Computed values

## perovskite YTiO3 (space group Pnma)
LDA results
computed bandgap energy: 0.00 eV
expt.: band gap = 1.0 eV (perovskite, Mott insulator)

## orthorhombic BaI2 (space group Pnma)
r2SCAN-L results
computed bandgap energy: 3.68 eV

## Ba5In4Te4S7 (space group Imm2), on the r2SCAN+rVV10 structure
LAK results
computed bandgap energy: 2.00 eV
expt.: band gap = 2.13 eV (optical absorption edge)

## BiSeI (space group Pnma)
vdW-DF2 results
computed bandgap energy: 1.33 eV
expt.: optical gap = 1.29 eV (roughly, at an unstated temperature, by diffuse reflectance, on a single crystal)

## Cu3N (space group Pm-3m), on the r2SCAN structure
HSE06 results
computed bandgap energy: 0.85 eV
expt.: optical gap = 1.92 eV (anti-ReO3, UV-vis absorption)

## Pb4V2O4(Se2O5)(SeO3)4 (space group Fdd2)
MS2 results
computed bandgap energy: 2.57 eV

## Ag2CrO4 (space group Pnma), on the r2SCAN structure
LAK results
computed bandgap energy: 1.58 eV
expt.: band gap = 1.8 eV (295 K, optical absorption edge)

## Zn2MoO4(TeO3) (space group P21), on the r2SCAN structure
r2SCANh results
computed bandgap energy: 4.62 eV

## Cs2NaBiCl6 (space group Fm-3m)
r2SCANh results
computed bandgap energy: 4.78 eV
expt.: optical gap = 3.1 eV (powder, diffuse reflectance)

## La2O2Te (space group I4/mmm)
r2SCAN+D4 results
computed bandgap energy: 2.48 eV

## tetragonal KO2
PBE0 results
computed bandgap energy: 3.09 eV

## YAH (YAlO3), on the r2SCAN structure
r2SCAN with spin-orbit coupling results
computed bandgap energy: 4.37 eV

## pyrite-type RhSe2 (space group Pa-3)
HSE06 results
computed bandgap energy: 0.00 eV
expt.: RhSe2 (phase not stated): optical gap = 0.6 eV (298 K)

## Mn3Al2Si3O12 (space group Ia-3d)
HSE06+D3 results
remark: D3 may have made this false
computed bandgap energy: 5.49 eV

## BaCuSeF (space group P4/nmm)
r2SCAN results
computed bandgap energy: 1.72 eV
expt.: band gap = 3.0 eV (optical measurement)

## zircon-type YCrO4
B3LYP results
computed bandgap energy: 2.39 eV

## delafossite LaCuO2
SCAN results
computed bandgap energy: 2.77 eV

## copper metaborate CuB2O4
r2SCAN+D3 results
computed bandgap energy: 1.44 eV
expt.: optical gap = 3.8 eV (onset of charge-transfer absorption; weaker crystal-field absorption at 1.35-2.5 eV)

## scheelite-type BaWO4 (space group I41/a), on the r2SCAN structure
QSGW results
computed bandgap energy: 8.56 eV

## Eu3S4 (space group I-43d)
PBE0 results
computed bandgap energy: 0.00 eV
expt.: optical gap = 1.7 eV (Th3P4 type, optical absorption edge)

## RbPb2Cl5 (space group P21/c), on the r2SCAN+rVV10 structure
an optimally tuned hybrid with spin-orbit coupling results
computed bandgap energy: 5.15 eV
expt.: band gap = 4.83 eV (monoclinic)

## FeGa3 (space group P42/mnm), on the r2SCAN structure
DD-RSH-CAM with spin-orbit coupling results
computed bandgap energy: 0.67 eV

## Fe2BP3O12 (space group P63/m)
r2SCANh results
computed bandgap energy: 3.62 eV

## Na2CdGe2Se6 (space group Cc), on the r2SCAN+rVV10 structure
G0W0@HSE06 results
computed bandgap energy: 3.19 eV